Computed values

CdSnSbBi in Pmm2, #25 (-3% biaxial strain in (100), no Poisson relaxation) was studied in rev-vdW-DF2 (remark: doubtful), where its strain energy per atom equals 16.72 meV/atom.

Within PBE+D3(BJ), HfSnSSe3 in P3m1, #156 (-2% biaxial strain parallel to (0001)) is found to have a strain energy per atom of 8.869 meV/atom and a half-trace of the in-plane stress tensor (compression negative) of -2.917 GPa.

Ge7Si in Cm, #8 was studied in PET-OMat-S (machine-learned potential), where its volume equals 23.4 Å3/atom.

Within WC, Mg2SSe in P-4m2, #115 (uniaxial strain ε = +1% along [110]) is found to have a strain energy per atom of 0.179 meV/atom and a σ_uniaxial (tensile > 0) of 0.267 GPa.

CoNiB in Fmmm, #69 was studied in PBEsol, where its average DOS within approximately ±0.2 eV of the Fermi level equals 0.810 states/eV per atom, its spin polarization ratio near the Fermi energy equals -17.32 % and its largest local magnetic moment (spin contribution) equals 0.607 μ_B.

Within LDA, an atomically thin sheet of SnS2 (remark: without LO-TO splitting) is found to have a top zone-centre optical mode of 361 1/cm.

Zr2PbO3 in P-6m2 was studied in PBEsol, where its volume equals 14.3 Å3/atom.

Zn2TeSe in P-4m2, #115 (+0.5% biaxial strain parallel to (100)) was studied in PBE (remark: doubtful), where its mean electronic dielectric constant ε∞ equals 8.419.

Within PBE, NbZrSi2O8 in I-4m2 is found to have an E_f of -2.80 eV atom⁻¹.

Within PBEsol, an atomically thin sheet of Bi2S3 is found to have an electron affinity (EA) of 5.37 eV.

Within r²SCAN, NaMoO3 in Pm-3m, #221 (remark: doubtful) is found to have an average DOS within approximately ±0.2 eV of the Fermi level of 0.210 states/eV per atom.

PbSiGe2 in P-4m2, #115 (-0.5% biaxial strain parallel to (001)) was studied in LDA, where its average DOS within approximately ±0.2 eV of the Fermi level equals 0.051 states/eV per atom, its strain energy per atom equals 0.461 meV/atom and its half-trace of the in-plane stress tensor (compression negative) equals -0.553 GPa.

Within r²SCAN, TiVSi2 in Pmmm, #47 (+1.2% shear deformation between [100] and [010]) is found to have an average nearest-neighbor distance of 2.533 Å, a shortest V nearest-neighbour distance of 2.533 Å and a maximum first-shell V–neighbour separation r_max of 2.815 Å.

Within LDA, ScAlO3 in R3m, #160 is found to have a computed minimum direct energy gap of 3.030 eV.

Within PET-OMat-S (machine-learned potential), Ba in I4/mmm, #139 is found to have a bulk modulus K of 8 GPa. Experiment gives Ba (Im-3m) a bulk modulus of 9.4 GPa (experimental value quoted from the phonon study of Mizuki et al. 1985).

RuTi in Pm-3m, #221 (using the RuAl cell parameters) was studied in PET-OMat-S (machine-learned potential), where its bulk modulus K equals 284 GPa.